First-principles data

compound & symmetry & case & measured & theory & remark & result \\
\hline
Ru2Co2Ni3 & Cmmm & - & - & HSE06 & - & net magnetic moment 1.46 μB/atom \\
monoclinic Hf3SSe3Te2 & Cm & uniaxial strain ε = -2.25% along [010] & - & r²SCAN+rVV10 & - & density of states within about 0.2 eV of the Fermi level 0.085 states/eV per atom; energy relative to the unstrained cell 4.822 meV/atom; uniaxial stress, positive in tension -2.327 GPa \\
PdNiCuSn & Pmmm & +3.6% shear strain between [001] and [010] & - & r²SCAN & without LO-TO splitting & highest zone-center phonon frequency 226 cm-1 \\
orthorhombic Br2Sn & Pnma & - & band gap 3.4 eV (powder, 300 K, diffuse reflectance) & evGW@r²SCAN & - & theoretical smallest direct gap 3.850 eV \\
T1-phase NaNbO3 & - & - & NaNbO3 (Pbcm): smallest direct gap 4.45 eV (295 K, spectroscopic ellipsometry) & HSE06 & - & theoretical smallest direct gap 3.089 eV \\
rhombohedral C4Cr2NbTa & R-3m & - & - & PBEsol+DMFT & - & largest lasting moment of a d shell in the paramagnet 1.082 μB; largest instantaneous moment of a d shell 2.147 μB; mass enhancement of the quasiparticles 2.397 \\
rhombohedral GdKSe2 & R-3m & - & - & B3PW91 & - & net magnetic moment 1.75 μB/atom \\
tetragonal Ge2Pt2SSe3 & I4/mmm & at p = 4 GPa & - & r²SCAN & - & lattice constant a 5.277 Å; lattice constant c 10.38 Å; density 9.237 g/cm³; mean distance to the nearest neighbour 2.569 Å; mean distance from the Pt site to its 6 nearest neighbours 2.624 Å \\
SrAl6Zn4 & P-6m2 & - & - & HSE06 & - & formation energy -0.07 eV/atom \\
trigonal Mo3Ru2V4 & P-3m1 & at p = 8 GPa & - & AM05 & - & volume 13.4 Å³/atom \\
monoclinic C6H5NO3 & P21/m & - & volume 9.91 Å³/atom (125 K, diffraction) & HSE06+D3 & - & volume 9.9 Å³/atom \\
monoclinic Al8Au2PdY4Zn & Cm & - & - & PET-OMat-S (machine-learned potential) & - & volume 19.4 Å³/atom \\